{"formula": "PbSi5N8", "sg": "I-4", "xc": "PET-MAD-S 1.6 (machine-learned potential)", "shear modulus (Hill average) [GPa]": 117.4, "Young's modulus (Hill average) [GPa]": 302.9, "elastic constant C11 [GPa]": 348.8, "elastic constant C12 [GPa]": 192.7, "elastic constant C13 [GPa]": 189.0, "elastic constant C33 [GPa]": 332.4}
{"formula": "InGa5P3As3", "sg": "P3m1", "xc": "PET-OMat-S+D3(BJ) (machine-learned potential)", "shear modulus (Hill average) [GPa]": 39.02, "Young's modulus (Hill average) [GPa]": 98.61, "elastic constant C11 [GPa]": 127.6, "elastic constant C12 [GPa]": 43.22, "elastic constant C13 [GPa]": 35.13, "elastic constant C33 [GPa]": 143.4}
{"formula": "zirconium nickel tin (ZrNiSn)", "sg": "F-43m", "case": "at the lattice parameters of ZrPtSn", "xc": "PBEsol", "shear modulus (Hill average) [GPa]": 56.25, "Young's modulus (Hill average) [GPa]": 133.7, "elastic constant C11 [GPa]": 152.9, "elastic constant C12 [GPa]": 30.76, "elastic constant C44 [GPa]": 53.25, "experimental value": "unstrained ZrNiSn (half-Heusler, F-43m): shear modulus 85 GPa (isotropic polycrystal, printed as c44, RUS), Young's modulus 214 GPa (polycrystal, RUS)"}
{"formula": "fcc iridium", "sg": "Fm-3m", "xc": "PET-OMat-S (machine-learned potential)", "shear modulus (Hill average) [GPa]": 214.3, "Young's modulus (Hill average) [GPa]": 529.8, "elastic constant C11 [GPa]": 558.3, "elastic constant C12 [GPa]": 222.5, "elastic constant C44 [GPa]": 252.3, "Poisson's ratio (Hill average)": 0.236, "experimental value": "shear modulus 210 GPa (fcc), Young's modulus 520 GPa (fcc), C11 580 GPa (single crystal, 300 K), C12 242 GPa (single crystal, 300 K), C44 270 GPa (0 K), Poisson's ratio 0.26"}
{"formula": "In2AlPAs2", "sg": "P3m1", "xc": "PET-OMAD-S (machine-learned potential)", "shear modulus (Hill average) [GPa]": 29.42, "Young's modulus (Hill average) [GPa]": 76.09, "elastic constant C11 [GPa]": 106.5, "elastic constant C12 [GPa]": 41.08, "elastic constant C13 [GPa]": 35.11, "elastic constant C33 [GPa]": 116.8}
{"formula": "ordered PbS0.125Se0.875", "sg": "Pmmm", "xc": "LDA", "shear modulus (Hill average) [GPa]": 33.36, "Young's modulus (Hill average) [GPa]": 84.74, "Poisson's ratio (Hill average)": 0.270}
{"formula": "MnFe6Co", "sg": "P4/mmm", "xc": "MEAM (force field)", "shear modulus (Hill average) [GPa]": 81.23, "Young's modulus (Hill average) [GPa]": 211.7, "elastic constant C11 [GPa]": 236.4, "elastic constant C12 [GPa]": 150.7, "elastic constant C13 [GPa]": 151.3, "elastic constant C33 [GPa]": 234.1}
{"formula": "Hg4S2SeTe", "sg": "P3m1", "xc": "Stillinger-Weber (force field)", "shear modulus (Hill average) [GPa]": 17.91, "Young's modulus (Hill average) [GPa]": 48.42, "elastic constant C11 [GPa]": 76.42, "elastic constant C12 [GPa]": 43.12, "elastic constant C13 [GPa]": 41.09, "elastic constant C33 [GPa]": 87.98}
{"formula": "Al4N3P", "sg": "Pm", "xc": "PET-MAD-S 1.6 (machine-learned potential)", "shear modulus (Hill average) [GPa]": 89.16, "Young's modulus (Hill average) [GPa]": 225.2}
{"formula": "Fe13Sn3", "sg": "Pm-3m", "xc": "SevenNet-0 (machine-learned potential)", "shear modulus (Hill average) [GPa]": 18.73, "Young's modulus (Hill average) [GPa]": 53.25, "elastic constant C11 [GPa]": 118.8, "elastic constant C12 [GPa]": 111.2, "elastic constant C44 [GPa]": 45.84, "Poisson's ratio (Hill average)": 0.422}
{"formula": "zinc-blende gallium antimonide", "xc": "PET-OMAD-S (machine-learned potential)", "shear modulus (Hill average) [GPa]": 26.31, "Young's modulus (Hill average) [GPa]": 66.75, "elastic constant C11 [GPa]": 71.02, "elastic constant C12 [GPa]": 36.56, "elastic constant C44 [GPa]": 34.94, "Poisson's ratio (Hill average)": 0.269, "experimental value": "shear modulus 34.2 GPa (isotropic average of measured elastic constants), Young's modulus 76 GPa (cubic, 298 K), C11 89.7 GPa (302 K, ultrasonic pulse-echo), C12 40.26 GPa (zincblende, 298 K), C44 44.8 GPa (302 K, ultrasonic pulse-echo), Poisson's ratio 0.248 (isotropic average of measured elastic constants)"}
{"formula": "Fe2Co4InSb", "sg": "R-3m", "xc": "MACE-MPA-0 (machine-learned potential)", "shear modulus (Hill average) [GPa]": 57.56, "Young's modulus (Hill average) [GPa]": 156.1, "elastic constant C11 [GPa]": 301.4, "elastic constant C12 [GPa]": 136.4, "elastic constant C13 [GPa]": 105.8, "elastic constant C33 [GPa]": 326.9}
{"formula": "rutile germanium dioxide", "sg": "P42/mnm", "xc": "PBE+D3(BJ)", "shear modulus (Hill average) [GPa]": 126.2, "Young's modulus (Hill average) [GPa]": 317.0, "elastic constant C11 [GPa]": 273.4, "elastic constant C12 [GPa]": 163.7, "elastic constant C13 [GPa]": 155.8, "experimental value": "shear modulus 150.8 GPa (rutile structure, 298 K, isotropic average), Young's modulus 378 GPa (tetragonal, isotropic average), C11 337.2 GPa (rutile structure, 298 K), C12 188.2 GPa (single crystal, ultrasonics), C13 187.4 GPa (single crystal, ultrasonics)"}
{"formula": "In2GaAlSb4", "sg": "R3m", "xc": "PET-MAD-S 1.6 (machine-learned potential)", "shear modulus (Hill average) [GPa]": 23.02, "Young's modulus (Hill average) [GPa]": 59.01, "elastic constant C11 [GPa]": 79.21, "elastic constant C12 [GPa]": 29.39, "elastic constant C13 [GPa]": 25.39, "elastic constant C33 [GPa]": 86.98}
{"formula": "WVSb2", "sg": "P-6m2", "xc": "MACE-MPA-0 (machine-learned potential)", "remark": "doubtful: it relaxed to a cell whose proportions differ from the given one's by over 8%", "shear modulus (Hill average) [GPa]": 45.70, "Young's modulus (Hill average) [GPa]": 118.2, "elastic constant C11 [GPa]": 138.4, "elastic constant C12 [GPa]": 43.96, "elastic constant C13 [GPa]": 97.77, "elastic constant C33 [GPa]": 146.4}
{"formula": "Hg3Zn3STe5", "sg": "P3m1", "xc": "Stillinger-Weber (force field)", "shear modulus (Hill average) [GPa]": 16.20, "Young's modulus (Hill average) [GPa]": 43.73, "elastic constant C11 [GPa]": 66.67, "elastic constant C12 [GPa]": 37.87, "elastic constant C13 [GPa]": 36.70, "elastic constant C33 [GPa]": 81.35}
{"formula": "Li2AuGe", "sg": "F-43m", "xc": "PET-MAD-S 1.6 (machine-learned potential)", "shear modulus (Hill average) [GPa]": 36.99, "Young's modulus (Hill average) [GPa]": 94.08, "elastic constant C11 [GPa]": 86.72, "elastic constant C12 [GPa]": 59.69, "elastic constant C44 [GPa]": 70.55, "Poisson's ratio (Hill average)": 0.272}
{"formula": "CaF2-type cobalt disilicide", "xc": "GFN1-xTB (tight binding)", "shear modulus (Hill average) [GPa]": 43.75, "Young's modulus (Hill average) [GPa]": 121.1, "elastic constant C11 [GPa]": 217.0, "elastic constant C12 [GPa]": 151.3, "elastic constant C44 [GPa]": 53.03, "experimental value": "Young's modulus 160 GPa, C11 225 GPa (single crystal, 298 K, ultrasonic), C12 138 GPa (single crystal, 298 K, ultrasonic), C44 84 GPa (single crystal, 298 K, ultrasonic)"}
{"formula": "bismuth vanadate (BiVO4)", "sg": "Pbcn", "xc": "PBE", "shear modulus (Hill average) [GPa]": 31.74, "Young's modulus (Hill average) [GPa]": 83.42}
{"formula": "wurtzite aluminum antimonide", "xc": "r2SCAN", "shear modulus (Hill average) [GPa]": 31.78, "Young's modulus (Hill average) [GPa]": 80.10, "elastic constant C11 [GPa]": 102.4, "elastic constant C12 [GPa]": 37.24, "elastic constant C13 [GPa]": 25.81, "experimental value": "AlSb (F-43m): shear modulus 33 GPa (polycrystal, 298 K), Young's modulus 83 GPa (polycrystal, 298 K)"}
{"formula": "MgZnBiI", "sg": "P3m1", "xc": "SevenNet-0 (machine-learned potential)", "remark": "doubtful: it relaxed to a cell whose proportions differ from the given one's by over 8%", "shear modulus (Hill average) [GPa]": 6.39, "Young's modulus (Hill average) [GPa]": 17.85, "elastic constant C11 [GPa]": 29.23, "elastic constant C12 [GPa]": 23.78, "elastic constant C13 [GPa]": 24.64, "elastic constant C33 [GPa]": 70.60}
{"formula": "ordered In0.5Ga0.5N", "sg": "P3m1", "xc": "LDA", "shear modulus (Hill average) [GPa]": 75.30, "Young's modulus (Hill average) [GPa]": 196.2, "elastic constant C11 [GPa]": 266.5, "elastic constant C12 [GPa]": 115.0, "elastic constant C13 [GPa]": 101.2}
{"formula": "Bi2Pd", "sg": "I4/mmm", "xc": "PBEsol", "shear modulus (Hill average) [GPa]": 19.86, "Young's modulus (Hill average) [GPa]": 54.23, "elastic constant C11 [GPa]": 107.5, "elastic constant C12 [GPa]": 62.52, "elastic constant C13 [GPa]": 49.32, "elastic constant C33 [GPa]": 78.59}
{"formula": "Ta3Nb2C5", "sg": "R-3m", "xc": "PET-OMat-S (machine-learned potential)", "shear modulus (Hill average) [GPa]": 168.6, "Young's modulus (Hill average) [GPa]": 426.9, "elastic constant C11 [GPa]": 517.8, "elastic constant C12 [GPa]": 178.3, "elastic constant C13 [GPa]": 215.3, "elastic constant C33 [GPa]": 480.7}